Calculated properties

Sr3Ga2TiO8 [Pc, no. 7]
functional: r2SCAN
energy of formation: -2.88 eV/atom

Na5PS4Br2 [Amm2, no. 38]
functional: r2SCAN+rVV10
energy of formation: -1.25 eV/atom

Cu3TaPdTe4 [P-42m, no. 111]
functional: r2SCAN
energy of formation: -0.19 eV/atom

Rb3In8 [I4/mmm, no. 139]
functional: r2SCAN+rVV10
energy of formation: -0.21 eV/atom

AgScS2 [C2, no. 5]
functional: r2SCAN
energy of formation: -1.43 eV/atom

K2TlAsS3 [P213, no. 198]
functional: PBEsol
energy of formation: -0.74 eV/atom

BS2 [Cm, no. 8]
functional: r2SCANh
energy of formation: -0.44 eV/atom

Rb2Zr5Se6S2 [P-3m1, no. 164]
functional: r2SCAN
energy of formation: -1.57 eV/atom

KIrAs [P4/nmm, no. 129]
functional: r2SCAN
energy of formation: -0.47 eV/atom

Na4ZrTe4 [Pnma, no. 62]
functional: r2SCAN+rVV10
energy of formation: -1.05 eV/atom

FeTeSe [Pmn21, no. 31]
functional: r2SCAN
energy of formation: -0.16 eV/atom

CdBr2 [P63mc]
functional: r2SCAN+rVV10
energy of formation: -1.05 eV/atom
measured: CdBr2 (R-3m): formation enthalpy -314 kJ/mol, or -1.08 eV/atom (298 K)

KAgTe [P63/mmc]
functional: r2SCAN+rVV10
energy of formation: -0.74 eV/atom

cubic double perovskite Pb2ScTaO6
functional: r2SCAN+rVV10
energy of formation: -2.63 eV/atom

BiMgO(BO3) [Pnma, no. 62]
functional: r2SCAN+rVV10
energy of formation: -2.33 eV/atom

BS [I4/m, no. 87]
functional: r2SCAN+rVV10
energy of formation: -0.45 eV/atom

LiRhPdGe [F-43m, no. 216]
functional: r2SCAN
energy of formation: -0.62 eV/atom

TcO3F [P-421m, no. 113]
functional: r2SCAN+rVV10
energy of formation: -1.61 eV/atom

K2PdF4 [C2/m]
functional: r2SCAN
energy of formation: -2.39 eV/atom

La6MgGe [Fm-3m, no. 225]
functional: PBEsol
energy of formation: -0.21 eV/atom

CsAsTeO6 [P312]
functional: r2SCAN
energy of formation: -1.40 eV/atom

AuPbSn [R3m, no. 160]
functional: r2SCAN
energy of formation: -0.03 eV/atom

KSnBr2F [P21]
functional: r2SCAN
energy of formation: -1.73 eV/atom

LiBF4 [Cmcm, no. 63]
functional: r2SCAN
energy of formation: -3.18 eV/atom
measured: LiBF4 (P3121): formation enthalpy -1843 kJ/mol (298.15 K, National Bureau of Standards critical evaluation of thermochemical measurements)